DFT results

Task: estimate the DFT (PBEsol) result for LiICl2 (P63/mmc, hexagonal).
Answer: calculated E_gap 0.7 eV

Task: estimate the DFT (PBEsol) result for Ti3Si4 (C2/m, monoclinic).
Answer: average volume per atom 16 Å3/atom

Q: What does DFT-LDA give for CrPt (P4/mmm, tetragonal) (uniaxially strained by -2% along [001])?
A: The calculated E_gap is 0.0 eV.

Q: What does GLLB-SC give for Li4Sr4Bi3Sb (I4mm, tetragonal) (remark: doubtful)?
A: The electron band mass is 0.52 m0.

Task: estimate the SevenNet-l3i5 (machine-learned potential) result for Re5Ga (Cmmm, orthorhombic).
Answer: shear modulus (VRH average) 45.80 GPa, isotropic Young's modulus in the Voigt–Reuss–Hill (VRH) scheme 130.8 GPa, νH 0.428, longitudinal wave speed cL in a polycrystal 4.451 km s⁻¹, transverse wave speed cT in a polycrystalline solid 1.581 km s⁻¹ and θD^el 216.3 K

Q: What does MS2 give for InB4N5 (Imm2, orthorhombic)?
A: The lowest photon energy hν with α ≥ 10 μm⁻¹ is 4.287 eV, the R at 589 nm is 16.60 %, the RI at 589 nm is 2.375, the k at 589 nm is 0.000, the RI at 193 nm is 2.534 and the k at 193 nm is 0.394.

Task: estimate the DFT (r2SCAN) result for Y2Ru3Cu (R-3m, rhombohedral) ((0001) biaxial strain, ε = +3.6%).
Answer: average volume per atom 18 Å3/atom

Q: What does PBEsol+SOC give for MoCu3S4 (P-43m, cubic)?
A: The magnetization M is 0.1 μB/atom.

Task: estimate the DFT (r2SCAN) result for Hf4NbN4 (I4/m, tetragonal).
Answer: average volume per atom 12 Å3/atom

Q: What does DFT (PBEsol) give for Y2Co4SiGe (Amm2, orthorhombic) (FM state)?
A: The near-Fermi-level density of states (DOS, window half-width ≈ 0.4 eV) is 0.739 states/eV per atom, the spin polarization near EF is -8.73 % and the max. atomic spin moment ms is 0.286 Bohr magnetons.

Q: What does SevenNet-0 (machine-learned potential) give for YCo2Zn (Pmma)?
A: The shear modulus (VRH average) is 26.59 GPa, the isotropic Young's modulus in the Voigt–Reuss–Hill (VRH) scheme is 71.55 GPa, the νH is 0.345, the longitudinal wave speed cL in a polycrystal is 3.995 km s⁻¹, the transverse wave speed cT in a polycrystalline solid is 1.941 km s⁻¹ and the θD^el is 257.6 K.

Q: What does rVV10 give for C7H5NS5 (P-1, triclinic)?
A: The electron band mass is 1.26 m0.

Task: estimate the SevenNet-0 (machine-learned potential) result for Cr3NiSi4 (R3, rhombohedral).
Answer: lowest optical-branch frequency at the BZ center (negative for an imaginary mode) 95.82 cm⁻¹

Q: What does r2SCAN0 give for MgIn2HfO6 (R-3, rhombohedral) (with the lattice vectors of MgLa2HfO6)?
A: The calculated E_gap is 4.5 eV.

Q: What does SCAN give for MnSi (Pm-3m, cubic)?
A: The average volume per atom is 10 Å3/atom.
Experimentally, MnSi (P213) has a volume of 11.82 Å³/atom (diffraction).

Task: estimate the DFT (r2SCAN) result for Dy2Pt5Si2 (P4/mmm, tetragonal).
Answer: formation energy from the elements -1.1 eV per atom

Task: estimate the GFN1-xTB (tight binding) result for TiMoS2Se2 (P3m1, trigonal) (remark: doubtful: it relaxed to a cell whose proportions differ from the given one's by over 8%).
Answer: average volume per atom 19 Å3/atom

Q: What does LAK give for Si2N2O (Cmc21, orthorhombic) (strained +1.2% in shear between [100] and [010])?
A: The electron band mass is 0.48 m0.

Q: What does rVV10 give for C12H10Cl2HgN2O4 (P-1, triclinic) (pressure: 0.5 GPa)?
A: The electron band mass is 4.15 m0.

Task: estimate the hybrid DFT (HSE06) result for MnCo2PtNi4 (P4/mmm, tetragonal).
Answer: near-Fermi-level density of states (DOS, window half-width ≈ 0.2 eV) 0.375 states/eV per atom, spin polarization near EF -47.94 % and max. atomic spin moment ms 3.784 Bohr magnetons

Task: estimate the MACE-MPA-0 (machine-learned potential) result for Mg6GeO8 (Fm-3m).
Answer: average volume per atom 10 Å3/atom

Task: estimate the r2SCAN+D3(BJ) result for H4CuO2Cl2 (Pmna) (at 5 GPa) (remark: doubtful).
Answer: directional harmonic mean hole mass ⟨1/mh*⟩⁻¹ 3.140 m0

Q: What does rev-vdW-DF2 give for Ca2Li2STeF2 (P4mm, tetragonal)?
A: The optical transition energy (median) is 5.748 eV and the directional harmonic mean hole mass ⟨1/mh*⟩⁻¹ is 0.589 m0.

Task: estimate the hybrid DFT (HSE06) result for AuGa (P21/m, monoclinic) (remark: doubtful).
Answer: average electron speed at the Fermi level 9.870 10⁵ m/s

Q: What does SevenNet-l3i5 (machine-learned potential) give for NaGaAsH (P63mc, hexagonal)?
A: The average volume per atom is 19 Å3/atom.

Task: estimate the PET-MAD-S 1.6 (machine-learned potential) result for Ga4Al3InAs6Sb2 (Cm, monoclinic) (uniaxially strained by -1.2% along [100]).
Answer: average volume per atom 25 Å3/atom

Task: estimate the PET-MAD-S 1.6 (machine-learned potential) result for MgCu2F8 (I422, tetragonal).
Answer: average volume per atom 11 Å3/atom

Task: estimate the DFT (PBEsol) result for Cs2RbAgF6 (Fm-3m, cubic).
Answer: average volume per atom 20 Å3/atom

Task: estimate the HSE06+D3(BJ) result for Hf2VS2Se4 (Cm) (+2% biaxial strain in the (001) plane, other dimensions held).
Answer: max. atomic spin moment ms 1.244 Bohr magnetons

Q: What does MACE-MPA-0 (machine-learned potential) give for Sr2IrGa2 (C2/m)?
A: The lowest optical-branch frequency at the BZ center (negative for an imaginary mode) is 47.75 cm⁻¹.

Q: What does DFT (r2SCAN) give for MoGa2 (P6222, hexagonal)?
A: The formation energy from the elements is 0.0 eV per atom.

Task: estimate the DFT (PBEsol) result for AlCu7 (P2/m, monoclinic).
Answer: mass density 8.350 g/cm³, mean nearest-neighbour distance 2.525 Å, a 4.364 Å, cell length b 2.597 Å, unit cell dimension c 8.439 Å and ∠(a, c) of the conventional cell 101.2 °